DFT results

MACE-MPA-0 (machine-learned potential) gives Pd2GeSi (space group Pmc21) (remark: without LO-TO splitting) a highest optical phonon frequency at Γ of 298 cm-1.
r2SCAN gives wurtzite InN (space group P63mc) (remark: without LO-TO splitting) a highest optical phonon frequency at Γ of 572 cm-1. As measured, InN (F-43m) has a highest zone-centre phonon of 457 cm⁻¹ (film, Raman scattering).
SevenNet-0 (machine-learned potential) gives Mg3Na2P2S (space group P4/mmm) (-2.4% biaxial strain in the (001) plane, other dimensions held) (remark: without LO-TO splitting) a highest optical phonon frequency at Γ of 384 cm-1.
PBEsol predicts that beta-WC (-1.5% biaxial strain in the (110) plane, other dimensions held) (remark: without LO-TO splitting) has a highest optical phonon frequency at Γ of 487 cm-1.
PET-OMat-S (machine-learned potential) predicts that InAlPSb (space group Pmm2) (+2% biaxial strain in the (001) plane, other dimensions held) (remark: without LO-TO splitting) has a highest optical phonon frequency at Γ of 327 cm-1.
SevenNet-0 (machine-learned potential) predicts that ZnPbSSe (space group R3m) (remark: doubtful: it relaxed to a cell whose proportions differ from the given one's by over 8%; without LO-TO splitting) has a highest optical phonon frequency at Γ of 227 cm-1.
LDA predicts that rock-salt ScN (space group Fm-3m) (remark: without LO-TO splitting) has a highest optical phonon frequency at Γ of 314 cm-1. Experiment gives ScN (Fm-3m) a highest zone-centre phonon of 340.7 cm⁻¹ (film, spectroscopic ellipsometry).
SevenNet-0 (machine-learned potential) gives PtSi (space group P213) (remark: without LO-TO splitting) a highest optical phonon frequency at Γ of 260 cm-1.
PET-MAD-S 1.6 (machine-learned potential) predicts that Ga5BP6 (space group Cm) (remark: without LO-TO splitting) has a highest optical phonon frequency at Γ of 592 cm-1.
PBEsol gives hexagonal NbB2 (-1.2% biaxial strain in the (0001) plane) (remark: without LO-TO splitting) a highest optical phonon frequency at Γ of 844 cm-1.
PET-MAD-S 1.6 (machine-learned potential) predicts that lutetium scandium fluoride (LuSc2F9) (space group Cmmm) (remark: without LO-TO splitting) has a highest optical phonon frequency at Γ of 621 cm-1.
LDA predicts that Si2GeSn (space group P-4m2) (-1% uniaxial strain along [001]) (remark: without LO-TO splitting) has a highest optical phonon frequency at Γ of 378 cm-1.
PET-OMat-S (machine-learned potential) predicts that zirconium niobium molybdenum carbide (Zr2Nb2MoC5) (space group R-3m) (remark: without LO-TO splitting) has a highest optical phonon frequency at Γ of 628 cm-1.
CHGNet 0.3.0+D3(BJ) (machine-learned potential) gives rutile SnO2 (+1.5% uniaxial strain along [001], other dimensions held) (remark: without LO-TO splitting) a highest optical phonon frequency at Γ of 669 cm-1. Experiment gives unstrained SnO2 (P42/mnm) a highest zone-centre phonon of 781 cm⁻¹ (Raman).
RPBE predicts that fluorite-type PtSn2 (remark: without LO-TO splitting) has a highest optical phonon frequency at Γ of 130 cm-1.
SevenNet-l3i5 (machine-learned potential) gives potassium lanthanum hafnium oxide (KLaHf2O6) (space group Amm2) (remark: without LO-TO splitting) a highest optical phonon frequency at Γ of 741 cm-1.
PET-OMat-S (machine-learned potential) gives ruthenium cobalt nickel silicide (RuCoNi2Si8) (space group P2/m) (remark: without LO-TO splitting) a highest optical phonon frequency at Γ of 383 cm-1.
vdW-DF-C09 gives tantalum phosphide (TaP) (space group P-6m2) (remark: without LO-TO splitting) a highest optical phonon frequency at Γ of 368 cm-1. Experimentally, TaP (I41md) has a highest zone-centre phonon of 411 cm⁻¹ (single crystal, Raman at room temperature).
MACE-MPA-0 (machine-learned potential) gives LuTi5 (space group P6/mmm) (remark: doubtful: it relaxed to a cell whose proportions differ from the given one's by over 8%; without LO-TO splitting) a highest optical phonon frequency at Γ of 111 cm-1.
PET-OMat-S (machine-learned potential) gives In2ScAlN4 (space group R3m) (remark: without LO-TO splitting) a highest optical phonon frequency at Γ of 629 cm-1.
MACE-MPA-0 (machine-learned potential) gives Cd2Hg2Se3Te (space group Pm) (remark: without LO-TO splitting) a highest optical phonon frequency at Γ of 156 cm-1.
PET-MAD-S 1.6 (machine-learned potential) predicts that hafnium titanium selenide (HfTiSe4) (space group Cmmm) (remark: without LO-TO splitting) has a highest optical phonon frequency at Γ of 294 cm-1.
PET-MAD-S 1.6 (machine-learned potential) gives sodium lead silicide (NaPbSi) (space group P63/mmc) (remark: without LO-TO splitting) a highest optical phonon frequency at Γ of 210 cm-1.
MACE-MPA-0+D3(BJ) (machine-learned potential) predicts that GeTi2O6 (space group C222) (remark: without LO-TO splitting) has a highest optical phonon frequency at Γ of 936 cm-1.